Calculations on cubic NiPt2 (space group Fm-3m) with MACE-MPA-0 (machine-learned potential) yield a minimum optical phonon frequency ω_min at the Γ point (imaginary modes negative) of 120.4 cm^-1.
With DFT-PBEsol, we obtain for thortveitite-type Mg2As2O7 (space group C2/m) (+1.6% uniaxial strain along [100]) (remark: doubtful) a minimum optical phonon frequency ω_min at the Γ point (imaginary modes negative) of -84.78 cm^-1.
With r²SCAN+rVV10, we obtain for 2H-WS2 ((0001) plane strained biaxially by -1.5%) a minimum optical phonon frequency ω_min at the Γ point (imaginary modes negative) of 25.32 cm^-1.
With PET-OMat-S (machine-learned potential), we obtain for orthorhombic TiO2 (space group Pnma) a minimum optical phonon frequency ω_min at the Γ point (imaginary modes negative) of 23.50 cm^-1.
With DFT-PBE, we obtain for tetragonal ordered CeSn0.5Si0.5O4 (space group I-4m2) ((110) plane strained biaxially by +1%) a minimum optical phonon frequency ω_min at the Γ point (imaginary modes negative) of 80.12 cm^-1.
With PET-OMAD-S (machine-learned potential), we obtain for rhombohedral ordered In0.5Ga0.5BN2 (space group R3m) a minimum optical phonon frequency ω_min at the Γ point (imaginary modes negative) of 86.20 cm^-1.
Calculations on cubic Sn2HfRuO6 (space group Fm-3m) with MACE-MPA-0 (machine-learned potential) yield a minimum optical phonon frequency ω_min at the Γ point (imaginary modes negative) of -156.8 cm^-1.
With DFT-PBEsol, we obtain for rhombohedral ordered Ga0.5Al0.5 (space group R-3m) (-3% (0001) biaxial strain, out-of-plane dimension fixed) (remark: doubtful: the k-mesh, or the interpolation on it, may be too coarse) a minimum optical phonon frequency ω_min at the Γ point (imaginary modes negative) of 98.00 cm^-1.
With DFT-PBE, we obtain for TaAs (space group I41md) (-1.5% biaxial strain in the (001) plane) a minimum optical phonon frequency ω_min at the Γ point (imaginary modes negative) of 121.6 cm^-1.
Measurements on unstrained LiH (Fm-3m) find an electronic permittivity of 3.61 and a refractive index of 1.9 (prism indices at 436-589 nm extrapolated to infinite wavelength). Calculations on NaCl-type LiH (+1.6% strain applied along the [111] axis) with PBEsol+D3(BJ) yield a minimum optical phonon frequency ω_min at the Γ point (imaginary modes negative) of 684.2 cm^-1, a relative permittivity εr (electronic contribution, averaged over directions) of 4.839, a n∞ (orientational average) of 2.200 and a birefringence Δn (ne − no) of -0.001.
Calculations on B2 NiAl ((001) plane strained biaxially by -0.5%) with DFT-PBE yield a minimum optical phonon frequency ω_min at the Γ point (imaginary modes negative) of 290.5 cm^-1.
With SevenNet-l3i5 (machine-learned potential), we obtain for IrCo3GeSi3 (space group R3) (at 6 GPa) a minimum optical phonon frequency ω_min at the Γ point (imaginary modes negative) of 106.1 cm^-1.
Calculations on α-quartz SiO2 with non-SCC DFTB (tight binding) yield a minimum optical phonon frequency ω_min at the Γ point (imaginary modes negative) of 110.6 cm^-1.
Calculations on Ag2Ge2O3 (space group R-3m) with DFT-PBEsol yield a minimum optical phonon frequency ω_min at the Γ point (imaginary modes negative) of -119.1 cm^-1.
Calculations on rhombohedral ordered InP0.2As0.6Sb0.2 (space group R3m) with DFT-r2SCAN yield a minimum optical phonon frequency ω_min at the Γ point (imaginary modes negative) of 29.04 cm^-1.
With DFT-PBEsol, we obtain for PbFCl-type ZrOS (-1% strain applied along the [110] axis) a minimum optical phonon frequency ω_min at the Γ point (imaginary modes negative) of 169.0 cm^-1.